Simulation summary

According to DFT-r2SCAN, monoclinic Cu2ThK2S4 (C2/m) (+0.5% (100) biaxial strain) has a longest distance from K to its first shell of neighbours of 3.761 Å and a strain normal to the (100) plane of -0.260 %.
According to TM, CrO2 (Pa-3) has a volume of 8.8 Å³ per atom. As measured, CrO2 (P42/mnm) has a volume of 9.50 Å³/atom (diffraction).
At the HSE12s level, cubic Co4MnSc (F-43m) shows a density of states within about 0.4 eV of the Fermi level of 0.448 states/eV per atom, a spin polarisation near the Fermi level of -11.98 % and a largest spin moment on one atom of 4.536 μB.
At the DFT-HSE06 level, tetragonal InSc3N4 (I4/mmm) (+2% [001] uniaxial strain, lateral dimensions fixed) shows a calculated band gap of 1.61 eV.